Calculations on MoGeSi [I4mm, No. 107] (+1.5% uniaxial strain along [110]) with PBE yield a cell parameter a of 3.300 Å, a unit cell dimension c of 8.064 Å, a mass density of 7.437 g/cm3, a mean nearest-neighbor separation of 2.631 Å, a smallest first-neighbour distance of molybdenum of 2.640 Å and a maximum distance from Mo to its first-shell neighbors of 2.763 Å.

Calculations on CsMn2P2 [I4/mmm, No. 139] (-2.25% biaxial strain in the (110) plane) with PBE yield a cell parameter a of 3.788 Å, a unit cell dimension c of 14.46 Å, a mass density of 4.879 g/cm3, a mean nearest-neighbor separation of 2.522 Å, a smallest first-neighbour distance of manganese of 2.265 Å and a maximum distance from Mn to its first-shell neighbors of 2.265 Å. In experiments on unstrained CsMn2P2 (I4/mmm), a = 4.098, c = 14.215 Å (diffraction).

With PBE, we obtain for Nd2Mn3Ga9 [Cmcm, No. 63] a cell parameter a of 13.10 Å, a b-axis length of 7.612 Å and a unit cell dimension c of 9.894 Å.

Calculations on MnFeNi [I4mm, No. 107] (+1.5% uniaxial strain along [001]) with PBE (remark: not the ground state) yield a cell parameter a of 2.434 Å, a unit cell dimension c of 11.30 Å, a mass density of 8.408 g/cm3, a mean nearest-neighbor separation of 2.434 Å, a smallest first-neighbour distance of nickel of 2.434 Å and a maximum distance from Ni to its first-shell neighbors of 2.551 Å.

With r²SCAN, we obtain for PdAu3In [P3m1] a cell parameter a of 4.492 Å, a unit cell dimension c of 5.659 Å, a mass density of 13.64 g/cm3 and a mean nearest-neighbor separation of 2.700 Å.

Calculations on HfWCoSi2 [I-4m2, No. 119] (+3% biaxial strain in the (001) plane) with PBEsol yield a cell parameter a of 3.838 Å, a unit cell dimension c of 10.26 Å, a mass density of 10.49 g/cm3, a mean nearest-neighbor separation of 2.455 Å, a smallest first-neighbour distance of tungsten of 2.392 Å and a maximum distance from W to its first-shell neighbors of 2.714 Å.

With PBE, we obtain for Co2AlBi [P21, No. 4] (+1% uniaxial strain along [010]) a cell parameter a of 4.884 Å, a b-axis length of 5.014 Å, a unit cell dimension c of 4.970 Å, a mass density of 9.657 g/cm3, a mean nearest-neighbor separation of 2.485 Å and a smallest first-neighbour distance of aluminum of 2.404 Å.

Calculations on AlB5N6 [Amm2, No. 38] (at 1.5 GPa) with rev-vdW-DF2 yield a cell parameter a of 6.367 Å, a b-axis length of 2.588 Å, a unit cell dimension c of 13.75 Å, a mass density of 2.420 g/cm3, a mean nearest-neighbor separation of 1.474 Å and a smallest first-neighbour distance of nitrogen of 1.376 Å.

With PBEsol, we obtain for ordered Mg0.5Zn0.5O [Pmmn, No. 59] (-1% biaxial strain in the (010) plane) a cell parameter a of 2.978 Å, a b-axis length of 4.280 Å, a unit cell dimension c of 5.927 Å, a mass density of 5.349 g/cm3, a mean nearest-neighbor separation of 2.090 Å and a smallest first-neighbour distance of zinc of 2.120 Å.

With r²SCAN, we obtain for K2Sr8Si3S5 [Fmm2, No. 42] a cell parameter a of 12.21 Å, a b-axis length of 16.02 Å, a unit cell dimension c of 11.10 Å, a mass density of 3.132 g/cm3, a mean nearest-neighbor separation of 2.863 Å and a smallest first-neighbour distance of strontium of 2.762 Å.

With PBE, we obtain for Ag2InGaS4 [I-4] a cell parameter a of 5.845 Å, a unit cell dimension c of 11.07 Å, a mass density of 4.641 g/cm3, a mean nearest-neighbor separation of 2.405 Å, a smallest first-neighbour distance of gallium of 2.318 Å and a maximum distance from Ga to its first-shell neighbors of 2.318 Å.

Calculations on HfPtSe4 [P2/m, No. 10] (at 4 GPa) with PBE+D3(BJ) yield a cell parameter a of 5.632 Å, a b-axis length of 3.697 Å, a unit cell dimension c of 5.947 Å, a mass density of 9.257 g/cm3 and a mean nearest-neighbor separation of 2.560 Å.

Calculations on LaScNb2O8 [I-4, No. 82] with PBEsol yield a cell parameter a of 5.187 Å, a unit cell dimension c of 10.91 Å, a mass density of 5.628 g/cm3, a mean nearest-neighbor separation of 1.951 Å, a smallest first-neighbour distance of niobium of 1.873 Å and a maximum distance from Nb to its first-shell neighbors of 1.877 Å.

With PBE, we obtain for In3Ga2P4As [R3m] (-0.75% uniaxial strain along [0001]) a cell parameter a of 4.128 Å, a unit cell dimension c of 50.15 Å, a mass density of 4.594 g/cm3, a mean nearest-neighbor separation of 2.468 Å, a smallest first-neighbour distance of arsenic of 2.513 Å and a maximum distance from As to its first-shell neighbors of 2.659 Å.

Calculations on ReSTe [F-43m, No. 216] with PBE yield a cell parameter a of 10.18 Å, a mass density of 8.704 g/cm3 and a mean nearest-neighbor separation of 2.508 Å. Experimentally, it has a = 10.044 Å (296 K, diffraction).

With r²SCAN, we obtain for SrMnSbF [P4/nmm, No. 129] (+1.5% biaxial strain in the (001) plane) a cell parameter a of 4.390 Å, a unit cell dimension c of 9.319 Å, a mass density of 5.239 g/cm3, a mean nearest-neighbor separation of 2.641 Å, a smallest first-neighbour distance of manganese of 2.752 Å and a maximum distance from Mn to its first-shell neighbors of 3.104 Å.